First-principles data

Crystal  Symmetry  Case  experimental value  Functional  Result
CdSbAs  R3m, #160  start: r²SCAN  -  G₀W₀@r²SCAN  Fermi-level renormalisation factor Z from single-shot GW on r²SCAN 0.75; G0W0 band narrowing at the Fermi level (r2SCAN starting point) -1 %; G0W0 occupied bandwidth (r2SCAN starting point) 5.72 eV
NaZr$_{3}$N$_{4}$  Pm$\bar{3}$m, #221  -  -  r²SCAN  formation energy per atom -1.57 eV/atom
perovskite RbUO$_{3}$  -  -  formation enthalpy -1521 kJ/mol (298.15 K, solution calorimetry)  r²SCAN+U  formation energy per atom -3.16 eV/atom
AgBi$_{3}$ (10$\bar{1}$1) surface  R$\bar{3}$m, #166  -  -  r²SCAN+rVV10  specific surface energy 0.51 J/m²